Simulation summary

HSE06 gives Ba₂CaB₂S₆ [C2/m, monoclinic] a formation energy from the elements of -1.5 eV atom⁻¹. PBEsol gives LaPdIn2 [Cmcm] a V/N of 23 A^3/atom. In experiments on it, the volume is 23.24 Å³/atom (diffraction). r2SCAN predicts that Ga substituting for Si in Cu4NiSi2S7 [P1] (1 in 4) (remark: doubtful: it includes the strain energy of another functional's geometry) has a substitutional energy of -0.1 eV. r2SCAN predicts that Ga₇CuTe₉ [P1, triclinic] (close pair) has a computed maximum bandgap in the neighbourhood of the Fermi energy of 0.474 eV and a computed electronic gap between occupied and empty levels of 0.474 eV. SG4 gives Nb₁₂Ta₃Mo [Amm2, orthorhombic] a DOS within ~0.4 eV of EF of 1.307 states/eV per atom and a mixing enthalpy with respect to I4/mmm Nb₃Mo and I4/mmm Nb₃Ta of -1.179 meV/atom. r2SCANh predicts that Hg₆SeTe₅ [Pm, monoclinic] has a computed electronic gap between occupied and empty levels of 0.184 eV. GAM predicts that the Va_C (q = 0) defect (next to 6 Nb) in TiNbCSn [P3̄m1, trigonal] (32-atom cell, from the pure elements) (remark: doubtful: it includes the strain energy of another functional's geometry) has a formation enthalpy of 0.7 eV. HSE06 predicts that the Va_Co (q = 0) defect in La₉Co₂Sn₃ [P3̄m1, trigonal] (28-atom cell) has a DOS within ~0.4 eV of EF of 0.771 states/eV per atom. PBEsol predicts that a slab cut parallel to the (101̄0) plane of Zr₆CuAs₂ (about 13 Å thick (on the ordered crystal's own axes), with Nb for the outermost Zr) (remark: doubtful) has a DOS within ~0.2 eV of EF of 0.988 states/eV per atom and a maximum site-projected spin moment of 0.426 μ_B. r2SCAN+SOC gives In substituting for Pd in TiPt9Pd2 [P4/mmm] (1 in 4) a DOS within ~0.4 eV of EF of 0.927 states/eV per atom. SOGGA predicts that the Pb_Al defect (next to 6 Al, 2 Cu, 1 Mo and 3 W) in ordered W₁.₅Mo₀.₅CuAl₅ [P4/mmm, tetragonal] (1 in 20) has a DOS within ~0.4 eV of EF of 0.244 states/eV per atom. r2SCAN gives the (101) facet of Ti₄Rh₅Al [P4/mmm, tetragonal] (8.6 Å film) a work function Φ of 3.7 eV. r2SCAN gives MnAl [Pm-3m] a lattice constant a of 3.027 Å. Measurements on it find a = 2.98 Å (CsCl type). HSE03 gives Ba₂AgSbO₆ [I4/m, tetragonal] an average electron effective mass of 4.07 mₑ. PBEsol gives the Al_Cu defect in LaCuO₃ [R3̄c, rhombohedral] (1 in 8) a DOS within ~0.4 eV of EF of 0.281 states/eV per atom. PBEsol predicts that the (110) surface of TiIr2In [P4/mmm] (10.5 Å film) has a DOS within ~0.2 eV of EF of 0.571 states/eV per atom. MS1 gives NbV4Fe5 [P4/mmm] a magnetic moment of 0.2 Bohr magnetons per atom. MS1 gives the (112̄0) facet of KAuCl₂ [P6₃/mmc, hexagonal] (12.4 Å film) an E_vac − E_CBM of 2.1 eV. HSE06 gives MoCo₂ [P6₃/mmc, hexagonal] (remark: doubtful: it includes the strain energy of another functional's geometry) a formation energy from the elements of 0.7 eV atom⁻¹. r2SCAN predicts that the (112̄0) facet of SrIrCuZn [R3m, rhombohedral] (10.7 Å film) has a work function Φ of 3.5 eV. HSE06+D3(BJ) gives ordered Hf₀.₈Ti₀.₂S₀.₈Se₁.₂ [P3m1, trigonal] a computed maximum bandgap in the neighbourhood of the Fermi energy of 0.593 eV and a computed electronic gap between occupied and empty levels of 0.593 eV. OFR2 gives Ga substituting for W (site 2 of 3) in TaW3Se6Te2 [Pmm2] (1 in 6) a DOS within ~0.4 eV of EF of 0.498 states/eV per atom. r2SCAN gives the Va_As (q = 0) defect (next to 2 Ga and 2 In) in ordered In₀.₃₇₅Ga₀.₆₂₅P₀.₆₂₅As₀.₃₇₅ [Pmm2, orthorhombic] (32-atom cell) a mean outward displacement of first-shell atoms from the defect site of -0.183 Å and a maximum displacement of a host atom from its unrelaxed position of 1.173 Å. HISS gives the (112̄0) facet of BaPdAs [P6̄m2, hexagonal] (10.8 Å film) a DOS within ~0.2 eV of EF of 0.516 states/eV per atom. HSE06 gives the (100) facet of BaRhPdSb₂ [P4/nmm, tetragonal] (4.7 Å film) a computed energy band gap of 0.0 eV. r2SCAN predicts that a neutral C vacancy (next to 6 Ti) in Ta2Ti3C5 [R-3m] (40-atom cell, from the pure elements) has a formation enthalpy of 1.1 eV. HISS predicts that Co5Pd [P-3m1] (remark: doubtful: the cells may be in different spin or electronic states, so their differences needn't come from the stated change) has a DOS within ~0.2 eV of EF of 0.171 states/eV per atom, a DOS spin polarization near EF of 20.04 % and a maximum site-projected spin moment of 2.273 μ_B. r2SCAN+D3(BJ) gives a free-standing 2D crystal of ordered InGaSe₂.₅Te₀.₅ [Cm, monoclinic] (1 layer) a cleaving energy of 0.3 J/m2. DD-r2SCANH predicts that a neutral O vacancy (site 4 of 4) in monazite-type LaAsO4 [P21/c] (24-atom cell) has a computed maximum bandgap in the neighbourhood of the Fermi energy of 6.514 eV and a computed electronic gap between occupied and empty levels of 6.514 eV. LDA predicts that In₆GaPAs₆ [Imm2, orthorhombic] has a computed electronic gap between occupied and empty levels of 0.016 eV. HSE06 predicts that VMo₄ [R3̄m, rhombohedral] has a DOS within ~0.2 eV of EF of 0.411 states/eV per atom. PBEsol predicts that O substituting for Se in stannite Cu2CdSnSe4 [I-42m] (1 in 16) has a computed electronic gap between occupied and empty levels of 0.000 eV.